Simulation summary

ordered In0.5Ga0.5N (space group P3m1), under biaxial strain of +1.5% in the (0001) plane / GFN1-xTB (tight binding) / average volume per atom: 15.3 Å3/atom
ordered Ba0.5Sr0.5TiO3 (space group P4/mmm) / DFT (PBE) / calculated Eg: 1.85 eV; vs experiment: Ba0.5Sr0.5TiO3 (alloy, Pm-3m): band gap = 3.46 eV (film, optical absorption edge)